Calculated properties

Formula, Symmetry, Case, Method, Remark, Result, experiment
Ta2O4(TeO3), C2, -, r2SCAN+D4, without LO-TO splitting, maximum zone-center phonon frequency (no LO-TO splitting) 955 cm⁻¹, -
InPt3Sc2, "P-3m1, No. 164", -, r2SCAN meta-GGA, -, planar-surface αs 35 %; −ε′/ε″ (633 nm) 0.82; reflectance R at λ = 633 nm 62 %; daylight transmittance at a film thickness of 10 nm 48 %; 633 nm reflectivity contrast between light polarizations 5 points; ratio of the two largest principal plasma energies (smaller/larger) 1, -
ScInOBr2, Cmcm, -, r2SCAN+rVV10, -, magnetic moment per atom 0.00 μ_B/atom, -
Sc2Mg5Sn2C, R-3m, "wavelength: 532, thickness: 10", "PBEsol, from the optical spectrum", -, plasma frequency of the Drude term 5.41 eV, -
SrBi6Te, P4/mmm, -, "r2SCAN, from the optical spectrum", -, plasma frequency of the Drude term 5.76 eV, -
Ti4GeC3, "R-3m, No. 166", -, r2SCAN meta-GGA, -, magnetic moment per atom 0.00 μ_B/atom, -
In2ZnSe4, "R3m, No. 160", -, r2SCAN+rVV10, -, energy separation between the highest and second-highest valence bands at the VBM k-point 0.00 eV; smallest splitting between the lowest and next conduction bands near the conduction band minimum 1.35 eV; smallest energy separation to the next band among states near the valence band maximum 0.00 eV; heavier-carrier mean m* 0.75 mₑ; electron–hole directional contrast 9.9, -
NiBeF6, "R-3, No. 148", -, r2SCAN+U, -, formation energy per atom -2.14 eV atom⁻¹, -
FrLaO2, P63/mmc, -, r2SCAN meta-GGA, -, optical permittivity ε_opt 4.04; min. optical phonon freq. 31 cm⁻¹; maximum phonon frequency ω_max 432 cm⁻¹, -
Ni2PbI3Cl3, "P3, No. 143", -, r2SCAN+rVV10, -, maximum magnetic moment on an individual atom 1.50 μB; saturation magnetisation μ_0M_s 0.00 T; energetic preference for ferromagnetism over the lowest-lying alternative ordering -17 meV per magnetic atom, -
AgCdN3O6, "C2, No. 5", -, r2SCAN meta-GGA, -, energy relative to competing phases 160 meV per atom, -
monoclinic HfO2, "P21/c, No. 14", -, HSE06 hybrid DFT, -, calculated smallest valence-to-conduction band separation at the same k-point 5.76 eV, "smallest direct gap = 5.61 eV (monoclinic, powder, 300 K, diffuse reflectance)"